Compound  Symmetry  System  experimental value  Method  Remark  Result
Ga₄InSb₅  I4̄  -  -  GGA-PBEsol  -  softest optical mode frequency at q = 0 (negative if unstable) 59.10 cm⁻¹
Au₃Pt  Pmmm  (110)-oriented surface, film 7.0 angstroms in thickness  -  r2SCAN+SOC  -  vacuum work function 5.35 eV
HfTi2N4  Cmcm  neutral Ti vacancy, 42-atom cell  -  HSE  -  near-Fermi-level density of states (DOS, window half-width ≈ 0.4 eV) 0.168 states/eV per atom
KH3O2  P21/c  neutral O vacancy (6-fold site), 24-atom cell, from the pure elements  -  r²SCAN  -  formation energy 3.90 eV
Hf3Pd5  P4/mmm  -  -  MACE-MPA-0 (machine-learned potential)  -  C44 56.23 GPa; ν (Hill average) 0.352
Cu₂Au₄Ba₃  C2/m  (001)-oriented surface, film 8.7 angstroms in thickness  -  DFT-LDA  doubtful  near-Fermi-level density of states (DOS, window half-width ≈ 0.2 eV) 0.332 states/eV per atom
Mo₂Nb  I4/mmm  -  -  GGA-PBEsol  -  near-Fermi-level density of states (DOS, window half-width ≈ 0.2 eV) 0.477 states/eV per atom; mean magnitude of the group velocity on the Fermi surface 7.793 10⁵ m/s; G_H 105.1 GPa; VRH-averaged elastic modulus E 276.4 GPa; C11 441.5 GPa; C12 155.0 GPa
In₂ZnRh₄Fe  P4/mmm  Sn substituting for In (site 1 of 2), doped with 25% tin  -  GGA-PBEsol  -  lattice parameter a 4.367 Å; cell parameter along the c axis 6.158 Å; average distance from the dopant site to its 8 nearest neighbors 2.659 Å; ΔV/V (per-atom volumes) 0.097 %
Li₂RbCsSiO₄  P1̄  -  -  SevenNet-0+D3(BJ) (machine-learned potential)  -  volume 14.9 A^3/atom
HfSnS2  R-3m  neutral Sn vacancy, 36-atom cell, from the pure elements  -  AM05  doubtful: it includes the strain energy of another functional's geometry  formation energy 0.14 eV
Ti₂CoSi₂  P4/mbm  (100)-oriented surface, film 11.8 angstroms in thickness  -  DFT-LDA  -  vacuum work function 3.99 eV
AlB2-type VB₂  P6/mmm  Li substituting for vanadium, sublattice concentration 1/8  -  GGA-PBEsol  -  ΔE_sub 1.44 eV
Ti₂C  I4₁/amd  Cu substituting for Ti, sublattice concentration 1/16  -  GGA-PBEsol  -  ΔE_sub 2.84 eV
Cd₄Se₃Te  Cm  -  -  DFT-LDA  doubtful: the gap is so narrow that the bands may be inverted  electron band mass 0.04 mₑ
AuSr₆Ba₂  Fm3̄m  (111)-oriented surface, film 7.0 angstroms in thickness  -  GGA-PBEsol  doubtful  near-Fermi-level density of states (DOS, window half-width ≈ 0.2 eV) 1.141 states/eV per atom
TaP  I4₁md  As substituting for P, sublattice concentration 1/18  -  r2SCAN+rVV10  -  calculated electronic gap between occupied and empty levels 0.000 eV
CeCs₂IBr₅  Cm  -  -  r²SCAN  -  formation enthalpy -2.06 eV/atom
FePd2S2  Ibam  -  -  HSE  doubtful: it includes the strain energy of another functional's geometry  formation enthalpy -0.11 eV/atom
RhLiNa₂H₆  Fm3̄m  -  -  MACE-MPA-0 (machine-learned potential)  -  softest optical mode frequency at q = 0 (negative if unstable) 136.9 cm⁻¹
Cs2GeI4  I4/mmm  (100) surface, 14.5 Å film  -  DFT-LDA  -  calculated minimum direct band gap 1.001 eV
SnRaLi₂Se₄  I4̄2m  (100)-oriented surface, film 3.6 angstroms in thickness  -  HSE  -  average nearest-neighbor distance 2.565 Å; slab thickness between the outermost nuclei 2.524 Å; closest atom–atom distance 2.429 Å
Hf2RhZn  -  (110) film, about 9 Å thick  -  HSE  -  near-Fermi-level density of states (DOS, window half-width ≈ 0.2 eV) 0.529 states/eV per atom
Co₂Sc₂Si  C2/c  (100)-oriented surface, film 12.7 angstroms in thickness  -  GGA-PBEsol  -  surface formation energy 2.00 J m⁻²
MoZrTi₂Te₈  P2/m  2D sheet, 1L  -  HSE  not the ground state  net spin moment 0.21 μB per atom
PtTe₂  C2/m  -  PtTe2 (layered 1T, P-3m1): band gap 0.5 eV (monolayer, scanning tunneling spectroscopy)  HSE06+D3(BJ)  -  calculated band gap 0.00 eV
NiMn₂Pt₆Fe₃  C2/m  -  -  GGA-PBEsol  not the ground state  net spin moment 1.50 μB per atom
Ga₅P₃As₂  Cm  (010)-oriented surface, film 5.9 angstroms in thickness  -  r²SCAN  -  electron affinity 4.88 eV
Au₃Y₂Ca  P4/mmm  -  -  PET-OMat-S (machine-learned potential)  -  formation enthalpy -0.86 eV/atom
TiAl  Pmma  (010) surface, 13.5 Å film  -  GGA-PBEsol  -  vacuum work function 4.03 eV
Zn4SnGeO8  I-4m2  Bi substituting for Zn, 1 in 8  -  GGA-PBEsol  doubtful  ΔE_sub 2.37 eV
Sn₄Rh₅CoSc₄  Pm  -  -  HSE  -  near-Fermi-level density of states (DOS, window half-width ≈ 0.4 eV) 0.316 states/eV per atom; mixing enthalpy with respect to R3m Sc₂Rh₃Sn₂ and R3m Sc₂Co₃Sn₂ 8.044 meV per atom
Pt8Si  I4/mmm  -  -  r²SCAN  -  volume 15.0 A^3/atom